Simulation summary

DFT (PBEsol) gives rhombohedral GaAlN2 (space group R-3m) an arithmetic mean of the Voigt and Reuss shear moduli of 179.9 GPa, an E_Hill of 435.0 GPa, an elastic stiffness c11 of 547.3 GPa, an elastic stiffness c12 of 121.8 GPa and an elastic stiffness c13 of 77.51 GPa.
DFT (PBEsol) gives rock-salt SrS (P = 4 GPa) an arithmetic mean of the Voigt and Reuss shear moduli of 39.06 GPa, an E_Hill of 98.81 GPa, an elastic stiffness c11 of 165.2 GPa, an elastic stiffness c12 of 22.50 GPa and an elastic stiffness c44 of 25.48 GPa.
DFT (PBEsol) predicts that tetragonal In2AsN (space group P-4m2) has an arithmetic mean of the Voigt and Reuss shear moduli of 26.15 GPa, an E_Hill of 70.99 GPa, a maximum zone-centre vibrational frequency of the computational cell of 430.4 cm^-1, a ΔE_mix vs. F-43m InAs and F-43m InN of 198.0 meV/atom, a Voigt-Reuss-Hill Poisson ratio ν_VRH of 0.357 and an aggregate compressional wave velocity V_P of 4.339 km/s.
When CsBr (Pm-3m) is measured, the shear modulus is 8.8 GPa (cubic, 293 K, polycrystal average from single-crystal data), the Young's modulus is 22.4 GPa (polycrystal, 293 K, Hill average computed from single-crystal elastic constants), the C11 is 30.7 GPa (CsCl type, single crystal, 298 K), the C12 is 8.07 GPa (CsCl type, single crystal, 298 K) and the C44 is 7.521 GPa (300 K). AM05 predicts that CsCl-type CsBr (space group Pm-3m) has an arithmetic mean of the Voigt and Reuss shear moduli of 8.63 GPa, an E_Hill of 21.58 GPa, an elastic stiffness c11 of 30.81 GPa, an elastic stiffness c12 of 6.16 GPa and an elastic stiffness c44 of 6.78 GPa.
EAM (force field) gives MoTaW2 (space group P4mm) an arithmetic mean of the Voigt and Reuss shear moduli of 120.5 GPa, an E_Hill of 313.2 GPa, an elastic stiffness c11 of 407.6 GPa, an elastic stiffness c12 of 184.8 GPa, an elastic stiffness c13 of 187.2 GPa and an elastic stiffness c33 of 411.8 GPa.
PET-OMat-S (machine-learned potential) predicts that tetragonal TaRuRhAl (space group P4mm) has an arithmetic mean of the Voigt and Reuss shear moduli of 71.72 GPa, an E_Hill of 193.2 GPa, an elastic stiffness c11 of 285.6 GPa, an elastic stiffness c12 of 148.7 GPa, an elastic stiffness c13 of 188.8 GPa and an elastic stiffness c33 of 266.3 GPa.
DFT (r2SCAN) predicts that tetragonal YTiGa (space group P4/nmm) has an arithmetic mean of the Voigt and Reuss shear moduli of 43.49 GPa, an E_Hill of 110.0 GPa, an elastic stiffness c11 of 122.1 GPa, an elastic stiffness c12 of 72.77 GPa, an elastic stiffness c13 of 46.22 GPa and an elastic stiffness c33 of 128.6 GPa.
DFT (PBEsol) gives half-Heusler LiGaSi an arithmetic mean of the Voigt and Reuss shear moduli of 51.13 GPa, an E_Hill of 120.8 GPa, an elastic stiffness c11 of 121.5 GPa, an elastic stiffness c12 of 34.09 GPa, an elastic stiffness c44 of 56.77 GPa and a Voigt-Reuss-Hill Poisson ratio ν_VRH of 0.181.
PET-OMAD-S (machine-learned potential) predicts that cubic TaV3 (space group Fm-3m) has an arithmetic mean of the Voigt and Reuss shear moduli of 10.59 GPa, an E_Hill of 31.09 GPa, a maximum zone-centre vibrational frequency of the computational cell of 257.0 cm^-1, a mixing enthalpy (reference states: V and Ta, both in space group Im-3m) of 40.10 meV/atom, a Voigt-Reuss-Hill Poisson ratio ν_VRH of 0.469 and an aggregate compressional wave velocity V_P of 4.277 km/s.
DFT (PBEsol) predicts that cubic SiC7 (space group P-43m) has an arithmetic mean of the Voigt and Reuss shear moduli of 342.3 GPa, an E_Hill of 773.8 GPa, a maximum zone-centre vibrational frequency of the computational cell of 1220 cm^-1, a mixing enthalpy (reference states: Si and C, both in space group Fd-3m) of 421.2 meV/atom, a Voigt-Reuss-Hill Poisson ratio ν_VRH of 0.130 and a Vickers hardness (empirical model) of 51.69 GPa.
DFT (PBE) predicts that Ca2Ge (space group Fm-3m) has an arithmetic mean of the Voigt and Reuss shear moduli of 23.68 GPa, an E_Hill of 57.93 GPa, an elastic stiffness c11 of 79.22 GPa, an elastic stiffness c12 of 12.73 GPa and an elastic stiffness c44 of 18.81 GPa.
PET-OMAD-S (machine-learned potential) predicts that rhombohedral GaBP2 (space group R3m) has an arithmetic mean of the Voigt and Reuss shear moduli of 65.89 GPa, an E_Hill of 164.5 GPa, an elastic stiffness c11 of 191.3 GPa, an elastic stiffness c12 of 61.74 GPa, an elastic stiffness c13 of 56.32 GPa and an elastic stiffness c33 of 255.0 GPa.
PET-OMAD-S (machine-learned potential) gives trigonal HfMoCP (space group P3m1) an arithmetic mean of the Voigt and Reuss shear moduli of 118.6 GPa, an E_Hill of 300.0 GPa, an elastic stiffness c11 of 323.1 GPa, an elastic stiffness c12 of 115.1 GPa, an elastic stiffness c13 of 156.7 GPa and an elastic stiffness c33 of 441.3 GPa.
In experiments on NaI (Fm-3m) at ambient pressure, the Young's modulus is 22 GPa, the C44 is 7.37 GPa (single crystal, 293 K, ultrasonic) and the Poisson's ratio is 0.274 (298.15 K). In experiments on NaI (cubic, Fm-3m) at ambient pressure, the C12 is 9 GPa (single crystal, 298 K). In experiments on NaI (rock salt, Fm-3m) at ambient pressure, the shear modulus is 8.56 GPa (single crystal, 298 K, Hill average of single-crystal constants, ultrasonic pulse). In experiments on NaI (rocksalt, Fm-3m) at ambient pressure, the C11 is 30.2 GPa. PET-OMAD-S (machine-learned potential) predicts that NaI (space group Fm-3m) (at 1 GPa) has an arithmetic mean of the Voigt and Reuss shear moduli of 10.31 GPa, an E_Hill of 26.49 GPa, an elastic stiffness c11 of 45.30 GPa, an elastic stiffness c12 of 8.18 GPa, an elastic stiffness c44 of 6.80 GPa and a Voigt-Reuss-Hill Poisson ratio ν_VRH of 0.285.
PET-OMAD-S (machine-learned potential) predicts that cubic LaPb3Te4 (space group Pm-3m) has an arithmetic mean of the Voigt and Reuss shear moduli of 14.27 GPa, an E_Hill of 38.77 GPa, a maximum zone-centre vibrational frequency of the computational cell of 122.5 cm^-1, a ΔE_mix vs. Fm-3m LaTe and Fm-3m PbTe of 8.498 meV/atom and a Voigt-Reuss-Hill Poisson ratio ν_VRH of 0.358.
DFT (PBEsol) predicts that rhombohedral KYS2 (space group R-3m) (+0.75% (0001) biaxial strain) has an arithmetic mean of the Voigt and Reuss shear moduli of 29.72 GPa, an E_Hill of 73.19 GPa, an elastic stiffness c11 of 94.31 GPa, an elastic stiffness c12 of 24.41 GPa and an elastic stiffness c13 of 24.89 GPa.
MACE-MPA-0 (machine-learned potential) gives CaCS3 (space group R-3c) (remark: doubtful: it relaxed to a cell whose proportions differ from the given one's by over 8%) an arithmetic mean of the Voigt and Reuss shear moduli of 4.64 GPa, an E_Hill of 13.31 GPa, an elastic stiffness c11 of 38.78 GPa, an elastic stiffness c12 of 30.14 GPa, an elastic stiffness c13 of 30.20 GPa and an elastic stiffness c33 of 49.99 GPa.
DFT (PBEsol) gives tetragonal In2AlAs2Sb (space group I-4m2) an arithmetic mean of the Voigt and Reuss shear moduli of 25.89 GPa, an E_Hill of 67.02 GPa, an elastic stiffness c11 of 95.24 GPa, an elastic stiffness c12 of 28.56 GPa, an elastic stiffness c13 of 42.34 GPa and an elastic stiffness c33 of 72.73 GPa.
DFT (PBEsol) predicts that trigonal InAlPAs (space group P3m1) (+1.5% (0001) biaxial strain) has an arithmetic mean of the Voigt and Reuss shear moduli of 33.92 GPa, an E_Hill of 86.24 GPa, an elastic stiffness c11 of 110.7 GPa, an elastic stiffness c12 of 42.57 GPa and an elastic stiffness c13 of 31.82 GPa.
DFT (PBEsol) predicts that trigonal SrGaGeH (space group P3m1) (+1% (0001) biaxial strain) has an arithmetic mean of the Voigt and Reuss shear moduli of 41.25 GPa, an E_Hill of 96.44 GPa, an elastic stiffness c11 of 131.8 GPa, an elastic stiffness c12 of 27.49 GPa and an elastic stiffness c13 of 20.98 GPa.
DFT (PBEsol) predicts that K2S (space group Fm-3m) has an arithmetic mean of the Voigt and Reuss shear moduli of 10.06 GPa, an E_Hill of 25.86 GPa, an elastic stiffness c11 of 36.16 GPa, an elastic stiffness c12 of 12.11 GPa, an elastic stiffness c44 of 8.92 GPa and a maximum zone-centre vibrational frequency of the computational cell of 186.8 cm^-1.
DFT (PBEsol) gives cubic Al4Sb3P (space group P-43m) an arithmetic mean of the Voigt and Reuss shear moduli of 31.92 GPa, an E_Hill of 81.39 GPa, a maximum zone-centre vibrational frequency of the computational cell of 362.6 cm^-1, a ΔE_mix vs. F-43m AlSb and F-43m AlP of 47.34 meV/atom, a Voigt-Reuss-Hill Poisson ratio ν_VRH of 0.275 and a Vickers hardness (empirical model) of 4.820 GPa.
Measurements on LiI (NaCl structure, Fm-3m) find a shear modulus of 10.89 GPa (polycrystal, 298 K, Voigt-Reuss-Hill average of single-crystal constants, from single-crystal elastic constants), a Young's modulus of 27.45 GPa (polycrystal, 298 K, Voigt-Reuss-Hill average of single-crystal constants, from single-crystal elastic constants), a longitudinal speed of sound of 2.844 km/s (polycrystal, derived from elastic constants and density, VRH average) and a transverse speed of sound of 1.609 km/s (polycrystal, derived from elastic constants and density, VRH average). Measurements on LiI (rock salt, Fm-3m) find a Poisson's ratio of 0.261 (single crystal, 295 K, Hill average of single-crystal constants, ultrasonic pulse). PET-OMAD-S (machine-learned potential) predicts that wurtzite LiI has an arithmetic mean of the Voigt and Reuss shear moduli of 3.58 GPa, an E_Hill of 9.91 GPa, a relative energy (rocksalt phase = 0) of 7.43 meV/atom, a Voigt-Reuss-Hill Poisson ratio ν_VRH of 0.386, an aggregate compressional wave velocity V_P of 2.344 km/s and an aggregate shear-wave velocity V_S of 1.011 km/s.
DFT (PBEsol) predicts that tetragonal MgZnO2 (space group P4/mmm) (shear strain of +4.5% between the [001] and [100] directions) has an arithmetic mean of the Voigt and Reuss shear moduli of 95.68 GPa, an E_Hill of 242.5 GPa, an energy difference ΔE with respect to the unstrained lattice of 6.731 meV/atom, a τ_shear of 5.012 GPa and a Voigt-Reuss-Hill Poisson ratio ν_VRH of 0.267.
Measurements on HgS (cinnabar, P3121) find a longitudinal speed of sound of 2.4 km/s and a transverse speed of sound of 1.27 km/s. DFT (PBEsol) predicts that orthorhombic HgS (space group Cmc21) has an arithmetic mean of the Voigt and Reuss shear moduli of 15.75 GPa, an E_Hill of 43.44 GPa, a maximum zone-centre vibrational frequency of the computational cell of 284.2 cm^-1, a Voigt-Reuss-Hill Poisson ratio ν_VRH of 0.379, an aggregate compressional wave velocity V_P of 3.266 km/s and an aggregate shear-wave velocity V_S of 1.443 km/s.
DFT (PBEsol) predicts that cubic InB3P4 (space group P-43m) has an arithmetic mean of the Voigt and Reuss shear moduli of 79.81 GPa, an E_Hill of 197.5 GPa, a maximum zone-centre vibrational frequency of the computational cell of 653.7 cm^-1, a ΔE_mix vs. F-43m InP and F-43m BP of 414.5 meV/atom, a Voigt-Reuss-Hill Poisson ratio ν_VRH of 0.237 and a Vickers hardness (empirical model) of 12.05 GPa.
PET-OMat-S (machine-learned potential) gives IrPtNiAl3 (space group P4mm) an arithmetic mean of the Voigt and Reuss shear moduli of 68.38 GPa, an E_Hill of 182.8 GPa, an elastic stiffness c11 of 259.8 GPa, an elastic stiffness c12 of 142.2 GPa, an elastic stiffness c13 of 165.5 GPa and an elastic stiffness c33 of 214.7 GPa.
PET-OMAD-S (machine-learned potential) predicts that L10 AgPd (space group P4/mmm) has an arithmetic mean of the Voigt and Reuss shear moduli of 47.99 GPa, an E_Hill of 129.9 GPa, a maximum zone-centre vibrational frequency of the computational cell of 201.7 cm^-1, a mixing enthalpy (reference states: Ag and Pd, both in space group Fm-3m) of -9.506 meV/atom, a Voigt-Reuss-Hill Poisson ratio ν_VRH of 0.353 and an aggregate compressional wave velocity V_P of 4.294 km/s.
PET-OMAD-S (machine-learned potential) gives defect chalcopyrite HgGa2Se4 an arithmetic mean of the Voigt and Reuss shear moduli of 19.40 GPa, an E_Hill of 49.10 GPa, an elastic stiffness c11 of 49.88 GPa, an elastic stiffness c12 of 22.80 GPa, an elastic stiffness c13 of 29.32 GPa and an elastic stiffness c33 of 53.34 GPa.
DFT (LDA) predicts that cubic B4AsN3 (space group P-43m) has an arithmetic mean of the Voigt and Reuss shear moduli of 247.1 GPa, an E_Hill of 573.7 GPa, a maximum zone-centre vibrational frequency of the computational cell of 1150 cm^-1, a ΔE_mix vs. F-43m BN and F-43m BAs of 680.3 meV/atom, a Voigt-Reuss-Hill Poisson ratio ν_VRH of 0.161 and a Vickers hardness (empirical model) of 37.31 GPa.
In experiments on ZnTe (F-43m), the shear modulus is 23.5 GPa and the Young's modulus is 61.1 GPa. DFT (LDA) gives hexagonal ZnTe (space group P63mc) an arithmetic mean of the Voigt and Reuss shear moduli of 25.52 GPa, an E_Hill of 66.53 GPa, an elastic stiffness c11 of 93.13 GPa, an elastic stiffness c12 of 42.47 GPa and an elastic stiffness c13 of 31.62 GPa.
Experimentally, ZrSiO4 (zircon, I41/amd) has a shear modulus of 108.92 GPa (single crystal, 298 K, Hill average from single-crystal elastic constants, ultrasonic pulse) and a Young's modulus of 230 GPa (298 K). PET-OMAD-S (machine-learned potential) predicts that reidite (ZrSiO4) (space group I41/a) has an arithmetic mean of the Voigt and Reuss shear moduli of 106.8 GPa, an E_Hill of 278.4 GPa, an elastic stiffness c11 of 427.6 GPa, an elastic stiffness c12 of 186.7 GPa, an elastic stiffness c13 of 148.0 GPa and an elastic stiffness c33 of 326.6 GPa.